BaCaGe in Pnma
functional: r²SCAN
heat of formation: -0.7 eV/atom

orthorhombic perovskite FeSmO3
functional: r²SCAN
heat of formation: -2.8 eV/atom
expt.: formation enthalpy = -1355 kJ/mol, or -2.809 eV/atom (298.15 K, solid-state electrochemical cells and DSC)